Computed values

DFT (PBEsol) run on rhombohedral Ca₂NI (R-3m) finished: length of lattice vector a = 3.757 Å, c-axis length = 21.61 Å, calculated density = 4.169 g cm⁻³, mean nearest-neighbour distance = 2.666 Å, shortest interatomic distance = 2.474 Å; vs experiment: a = 3.809, c = 21.795 Å
DFT (PBE) run on rhombohedral SnSb₂Te₄ (R-3m), two-dimensional crystal, 1 layer finished: electron affinity (EA) = 4.24 eV
DFT (PBEsol) run on monoclinic NiRuGe₂ (P2₁/m) finished: shortest interatomic distance = 2.370 Å
DFT (PBEsol) run on Ga3AlN4 (Cm) finished: calculated energy gap = 2.35 eV; vs experiment: Al0.25Ga0.75N (alloy, amorphous): optical gap 4.1 eV (film, from transmission cutoff near 300 nm, UV-visible transmission)
rVV10 run on monoclinic Pb₄SO₃ (Pm) finished: effective mass of electrons = 0.79 mₑ
DFT (PBEsol) run on AlB2 (P6/mmm) finished: formation energy = -0.07 eV/atom; vs experiment: formation enthalpy -67 kJ/mol, or -0.231 eV/atom (hexagonal)
PET-MAD-S 1.6 (machine-learned potential) run on rhombohedral Zn₂HgCd₂S₅ (R3m) finished: V/N = 23.1 Å3/atom
DFT (PBE) run on RuCoNi (P3m1), (11-20) surface, 6.5 Å film finished: magnetic moment per atom = 0.85 μB/atom